Ti3CN2 (P21/m, No. 11) (-3% isotropic strain within the (001) plane) was studied in DFT (PBE), where its lattice parameter a equals 5.084 Å, its b lattice parameter equals 2.930 Å, its unit cell dimension c equals 7.534 Å, its ρ equals 5.433 g/cm3, its mean nearest-neighbour (NN) spacing equals 2.096 Å and its shortest Ti nearest-neighbour distance equals 2.090 Å.

Within r2SCAN meta-GGA, rhombohedral Ni3Se2 (R32, No. 155) (-1.5% isotropic strain within the (0001) plane) is found to have a volume per atom of 14.6 Å3/atom. Experimentally, unstrained Ni3Se2 (R32) has a volume of 15.22 Å³/atom (diffraction).

Na6AsPS4Se4 (P1, No. 1) (-1% isotropic strain within the (001) plane) was studied in HSE06@PBE, where its calculated E_gap equals 1.93 eV.

tetragonal LaC2 (I4/mmm) was studied in r2SCAN meta-GGA (remark: without LO-TO splitting), where its highest Γ-point phonon frequency equals 1689 cm⁻¹.

Within r2SCAN meta-GGA, chalcopyrite AgInSe2 (remark: without LO-TO splitting) is found to have a highest Γ-point phonon frequency of 207 cm⁻¹. In the lab, AgInSe2 (I-42d) shows a highest zone-centre phonon of 219 cm⁻¹ (single crystal, polarised far-infrared reflectivity at room temperature).

Within DFT (PBEsol), the Ru-Fe-Ni compound RuFe2Ni (P4/mmm, No. 123) (same cell size and shape as RuFe2Pt) is found to have an electronic DOS in a window of about ±0.2 eV centered on the Fermi energy of 1.762 states/eV per atom, an average band velocity magnitude at EF of 1.727 10⁵ m/s, a degree of spin polarisation around EF of -20.66 % and a maximum spin magnetic moment on a single atom of 2.790 Bohr magnetons.

the gallium aluminum nitride GaAlN2 (P3m1, No. 156) was studied in DFT (PBE) (remark: doubtful: it includes the strain energy of another functional's geometry), where its ΔEf equals -0.93 eV atom⁻¹.

Al4TeSe2S (P3m1, No. 156) was studied in r2SCAN+D3(BJ), where its incompressibility equals 30 GPa.

MgSnSeTe (P4/mmm, No. 123) ([110] axis strained uniaxially by -1.5%) was studied in DFT-LDA, where its calculated E_gap equals 0.00 eV.

the tin titanium tantalum oxide Sn2TiTaO6 (Pmm2, No. 25) was studied in r2SCAN meta-GGA, where its electronic DOS in a window of about ±0.2 eV centered on the Fermi energy equals 0.271 states/eV per atom.

Within PBE+D3(BJ), GeSSe (P3m1, No. 156) (+1% strain along the [1-100] axis, no transverse cell relaxation) is found to have an elastic strain energy of 0.876 meV/atom and a σ (uniaxial, tension positive) of 1.343 GPa.

Within RPBE, the Ta-Al compound TaAl2 (P6222, No. 180) is found to have an electronic DOS in a window of about ±0.2 eV centered on the Fermi energy of 0.690 states/eV per atom.

the indium gallium aluminum oxide In2GaAlO6 (Cm, No. 8) (applied [100]–[010] shear of +4.5%) was studied in DFT (PBEsol), where its mean nearest-neighbour (NN) spacing equals 1.935 Å, its shortest O nearest-neighbour distance equals 1.857 Å and its longest center-to-vertex distance in the O coordination polyhedron equals 2.373 Å.

Within PET-OMat-S+D3(BJ) (machine-learned potential), the cesium strontium calcium phosphide Cs5SrCaP3 (I-4m2, No. 119) is found to have an elastic stiffness coefficient c44 of 9.47 GPa, an isotropic Poisson ratio (VRH) of 0.277, a longitudinal wave speed cL in a polycrystal of 3.029 km s⁻¹, an aggregate shear-wave velocity VS of 1.682 km s⁻¹ and a ΘD (elastic) of 166.5 K.

the Ta-Ru-Al compound TaRu2Al (P4/mmm, No. 123) ([100] axis strained uniaxially by +0.75%) was studied in DFT (PBE), where its electronic DOS in a window of about ±0.2 eV centered on the Fermi energy equals 0.243 states/eV per atom, its average band velocity magnitude at EF equals 4.346 10⁵ m/s, its elastic strain energy equals 0.810 meV/atom and its σ (uniaxial, tension positive) equals 2.434 GPa.

Within MACE-MPA-0+D3(BJ) (machine-learned potential), the tungsten molybdenum sulfide WMoS4 (Pm, No. 6) (+2.25% isotropic strain within the (001) plane) is found to have an elastic strain energy of 17.94 meV/atom and a mean biaxial stress (tension positive) of 6.830 GPa.